DFT results

Formula & Symmetry & Case & Theory & Result & measured \\
\hline
trigonal manganese diselenide & No. 164 & uud spin arrangement & rev-vdW-DF2 & net magnetic moment μ 0.31 Bohr magnetons per atom & MnSe2 (P-3m1): saturation moment per atom 1.3 μB (monolayer, film, approximate, MBE-grown on GaSe-seeded GaAs) \\
C2HgN2O2 & Cmce & - & LDA & calculated band-gap energy 3.57 eV & optical gap 4.4 eV (optical measurement) \\